Computed values

According to GGA-PBE, Cu2NiSn in Pmmn has an enthalpy of formation of 0.0 eV per atom. Experimentally, Cu2NiSn (alloy, Fm-3m) has a formation enthalpy of -56.39 kJ/mol (298 K, tin solution drop calorimetry). According to GGA-PBEsol, HfZrN2 in P4mm has a lattice parameter a of 3.192 Å, a c of 13.62 Å, a density of 10.69 g cm⁻³, an average nearest-neighbor distance of 2.247 Å, a d_min(Zr–first shell) of 2.257 Å and a d_max from Zr to its first coordination shell of 2.309 Å. At the LAK level, monoclinic Ru₂RhNi in P2/m (in the unit cell of Ru₂CoNi) shows an electronic density of states near the Fermi level (within about 0.2 eV) of 1.456 states/eV per atom and an average band velocity magnitude at EF of 2.542 10⁵ m/s. At the CHGNet 0.3.0+D3(BJ) (machine-learned potential) level, orthorhombic ordered Ta₀.₂₅Nb₀.₇₅N in Pmm2 shows a volume per atom of 11 Å³ per atom. According to EAM (force field), orthorhombic PtAgCuAl in Pmmm ((001) plane strained biaxially by -1%) (remark: doubtful: it relaxed to a cell whose proportions differ from the given one's by over 8%) has an E(ε) − E(0) of 1.402 meV per atom and an average of the two in-plane principal stresses (tension taken as positive) of -1.556 GPa. At the GGA-PBEsol level, tetragonal GaAl₆Sb₇ in I4̄m2 (+1% (001) biaxial strain, out-of-plane dimension fixed) shows a harmonic mean of the directional hole effective masses of 0.140 m₀, an E(ε) − E(0) of 2.108 meV per atom and an average of the two in-plane principal stresses (tension taken as positive) of 1.155 GPa. According to r²SCAN, orthorhombic ScIn₂N₃ in Cmc2₁ (uniaxial strain ε = +0.5% along [001]) has a d_max from In to its first coordination shell of 2.181 Å and a ⟨ε⊥⟩ of -0.158 %. At the r²SCAN+rVV10 level, trigonal ScInCS in P3m1 shows a frequency of the lowest Γ-point optical mode (negative values denote imaginary frequencies) of 79.84 cm^-1. According to GGA-PBE, MgGeN2 in P3m1 has an enthalpy of formation of -0.3 eV per atom. At the r²SCAN+SOC level, hexagonal ordered NaMg₀.₅Cd₀.₅ in P6₃/mmc shows an electronic density of states near the Fermi level (within about 0.2 eV) of 0.513 states/eV per atom. According to r²SCAN, orthorhombic PdNiGe in Amm2 has an electronic density of states near the Fermi level (within about 0.2 eV) of 0.256 states/eV per atom. According to GGA-PBEsol, simple cubic Bi has a bulk elastic modulus of 53 GPa. In the lab, Bi (R-3m) shows a bulk modulus of 32 GPa (298 K). According to HSE06@PBE, cubic PbZrO₃ has a calculated energy band gap of 3.5 eV. At the GGA-PBE level, trigonal BeCdZnS₃ in P3m1 shows a Debye temperature (elastic) of 328.1 K. According to MS2, MgTiO3 in Pm-3m (at 8 GPa) has a calculated minimum direct energy gap of 2.678 eV. Experiment gives MgTiO3 (geikielite, R-3) at ambient pressure a band gap of 3.7 eV. At the GGA-PBE level, hexagonal CrTe (remark: not the ground state) shows an electronic density of states near the Fermi level (within about 0.2 eV) of 1.233 states/eV per atom and a largest on-site spin moment of 3.348 μB. In experiments on it, the ordered moment is 2.45 μB (NiAs type, for Cr).